DFT results

crystal; symmetry; system; experimental value; functional; remark; highest phonon wavenumber at q = 0 (without LO–TO splitting) [cm^-1]
C₇H₇FO₄; #2; -; -; SevenNet-0+D3(BJ) (machine-learned potential); without LO-TO splitting; 3446
Pt₅Co; #65; -; -; EAM (force field); without LO-TO splitting; 202
AgTa₄; #87; -; -; PBEsol; without LO-TO splitting; 175
Co₅Ta₄; #139; -; -; EAM (force field); without LO-TO splitting; 254
Ti4PbSiC2; P-6m2; -; -; PET-OMAD-S (machine-learned potential); without LO-TO splitting; 629
CrRuLaSi₂; #119; -; -; PET-OMat-S (machine-learned potential); without LO-TO splitting; 371
NbTa₂CrN₄; #160; -; -; MACE-MPA-0 (machine-learned potential); without LO-TO splitting; 517
Ga5As2Bi3; I-4m2; -; -; PET-MAD-S 1.6 (machine-learned potential); without LO-TO splitting; 244
BiNdSbO₄Br; #139; -; -; MACE-MPA-0 (machine-learned potential); without LO-TO splitting; 526
AlCoCr₆; #123; -; -; SevenNet-l3i5 (machine-learned potential); without LO-TO splitting; 319
Ta₂NbZrGe₂; #99; -; -; PET-OMat-S (machine-learned potential); without LO-TO splitting; 252
KScC2O6; R-3; -; -; MACE-MPA-0+D3(BJ) (machine-learned potential); without LO-TO splitting; 1403
Pb3Sn2HgSe6; C2/m; -; -; r2SCAN; without LO-TO splitting; 152
K2LaNb5O15; P4/mbm; -2.4% biaxial strain in the (001) plane; -; PBEsol; without LO-TO splitting; 956
Cd₂Cu₂PSb; #160; -; -; PBEsol; without LO-TO splitting; 253
C2H6Br2SSe; P21/c; at 0.5 GPa; -; rVV10; without LO-TO splitting; 3093
CuH4WNTe4; I-4; -; -; rev-vdW-DF2; without LO-TO splitting; 3179
ZnSiO3; Ibam; +2% uniaxial strain along [001], other dimensions held; -; r2SCAN+D3(BJ); without LO-TO splitting; 1076
TiFe2Sn; P4/mmm; -; -; r2SCAN; without LO-TO splitting; 305
36H-SiC; P3m1; -; SiC (3C (zinc blende), F-43m): highest zone-centre phonon = 797.5 cm⁻¹ (292 K, FTIR reflectance); PBEsol; without LO-TO splitting; 949
Tl₂GeBr₃Cl₂I; #8; -; -; PET-OMat-S (machine-learned potential); without LO-TO splitting; 267
HfNi₂Si; #51; -; -; MACE-MPA-0 (machine-learned potential); without LO-TO splitting; 560
InCuPd₄; #12; -; -; PET-OMAD-S (machine-learned potential); without LO-TO splitting; 212
C₁₈Br₆; #43; P = 1.5 GPa; -; HSE06+D3(BJ); without LO-TO splitting; 2284